Simulation summary

- TiMoCN [#160]: DFT (PBE) volume 10 Å³ per atom
- scandium thallium selenide (ScTlSe2) [#166]: PET-OMat-S (machine-learned potential) (remark: without LO-TO splitting) highest zone-center phonon 251 cm⁻¹
- TiV2NbS8 [Cmm2]: LAK (remark: doubtful: it includes the strain energy of another functional's geometry) formation energy -1.0 eV per atom
- calcium copper oxide (Ca2CuO3) [#71]: DFT (PBEsol) lattice constant a 3.236 Å, lattice constant b 3.781 Å, lattice constant c 12.04 Å, density 4.323 g/cm³, mean distance to the nearest neighbour 2.038 Å; vs measured: a = 3.259, b = 3.779, c = 12.239 Å (diffraction, on the paper's own axes), density = 4.21 g/cm³ (single crystal, X-ray density)
- cesium gold indium bromide (Cs2AuInBr6) [#225]: AM05 volume 33 Å³ per atom
- In2GaP3 [Imm2], -2.4% uniaxial strain along [001]: r2SCAN meta-GGA lattice constant a 4.090 Å, lattice constant b 12.29 Å, lattice constant c 5.632 Å, density 4.600 g/cm³, mean distance to the nearest neighbour 2.423 Å, shortest distance from Ga to its first shell of neighbours 2.356 Å
- simple cubic Sb, initial space group: Pm-3m: r2SCAN+D4 theoretical band gap 0.0 eV; vs measured: Sb (amorphous): band gap = 0.1 eV
- SrLaNi3O7 [Cm]: PBE+U lattice constant a 11.42 Å, lattice constant b 11.40 Å, lattice constant c 5.313 Å, β of the conventional cell 90.00 °
- FeCo3GeSi3 [#146]: DFT (PBE) theoretical band gap 0.0 eV
- Ti-W compound TiW3 [#166]: DFT (PBE) volume 16 Å³ per atom
- WC-type MoP: revPBE (remark: without LO-TO splitting) highest zone-center phonon 394 cm⁻¹; vs measured: highest zone-centre phonon = 409 cm⁻¹ (single crystal, Raman at room temperature)
- zirconium platinum sulfide (ZrPtS4) [#13], P = 2 GPa: PBE+D3(BJ) longest distance from S to its first shell of neighbours 2.572 Å, change in volume -4.754 %
- Pt6Ge2Si [P-6]: MACE-MPA-0 (machine-learned potential) elastic constant C44 42.47 GPa, Poisson's ratio (Hill average) 0.446, longitudinal speed of sound in a polycrystal 3.698 km/s, transverse speed of sound in a polycrystal 1.159 km/s, elastic Debye temperature 157.7 K
- 6H-SiC: GW (G0W0 from PBE) theoretical smallest direct gap 4.065 eV; vs measured: SiC (3C, F-43m): smallest direct gap = 6.0 eV (298 K)
- pyrite-type ZnSe2: PBE0@PBE theoretical band gap 2.3 eV
- cesium aluminum oxide (Cs3AlO3) [#14]: DFT (PBEsol) theoretical smallest direct gap 2.533 eV
- L12 CdPt3: DFT (PBE) (remark: doubtful) Poisson's ratio (Hill average) 0.373, longitudinal speed of sound in a polycrystal 3.859 km/s
- CdSbSe3 [#12]: PBE+D3(BJ) density 5.787 g/cm³, mean distance to the nearest neighbour 2.570 Å, lattice constant a 6.750 Å, lattice constant b 11.71 Å, lattice constant c 7.208 Å, β of the conventional cell 108.3 °
- InGa7Se7S [#156], uniaxial strain ∥ [11-20]: +2%: PBE+D3(BJ) hole mass (harmonic mean over directions) 0.197 m_e, energy relative to the unstrained cell 2.358 meV/atom, uniaxial stress, positive in tension 1.536 GPa
- tungsten molybdenum oxide (WMo3O12) [#6], biaxial ε_∥ = +1.2%, (001) plane: rVV10 lattice constant a 3.953 Å, lattice constant b 3.776 Å, lattice constant c 13.91 Å, density 5.309 g/cm³, mean distance to the nearest neighbour 1.787 Å, shortest distance from W to its first shell of neighbours 1.711 Å
- Al4P3As [R-3m]: SevenNet-0 (machine-learned potential) formation energy -0.4 eV per atom
- rutile (TiO2): GFN1-xTB (tight binding) theoretical band gap 1.5 eV; vs measured: band gap = 3.0 eV (rutile, bulk)
- Hg2ZnCd3SSe5 [#156]: PET-OMAD-S (machine-learned potential) lowest optical phonon at the zone centre (negative if imaginary) 17.16 cm⁻¹
- gallium nitride (GaN): DFT (PBEsol) volume 11 Å³ per atom; vs measured: volume = 11.52 Å³/atom (diffraction)
- LiPS3 [C2/m]: DFT (PBEsol) theoretical smallest direct gap 2.056 eV
- ZrSSe [P3m1]: rev-vdW-DF2 shear modulus (Hill average) 24.56 GPa, Young's modulus (Hill average) 59.75 GPa, elastic constant C11 120.8 GPa, elastic constant C12 24.91 GPa, elastic constant C13 8.61 GPa
- Pd-Cu-In compound PdCuIn [#156], keeping the AuCuIn lattice: DFT-LDA density of states within about 0.2 eV of the Fermi level 0.381 states/eV per atom, mean Fermi velocity 8.262 10⁵ m/s
- Al2PAs [#156]: PBE0 theoretical band gap 3.1 eV
- strontium titanium tantalum oxide (Sr2TiTaO6) [#123]: DFT (PBE) volume 13 Å³ per atom
- Ba-Ca-Fe-Al compound Ba2Ca2Fe2Al3 [#194]: DFT (PBE) largest spin moment on one atom 2.450 μB
- Fe2PtPd [Pmmm]: DFT (PBEsol) (remark: doubtful) mean Fermi velocity 4.167 10⁵ m/s
- magnesium tin zinc oxide (MgSnZn2O4) [#12]: SevenNet-l3i5 (machine-learned potential) (remark: without LO-TO splitting) highest zone-center phonon 453 cm⁻¹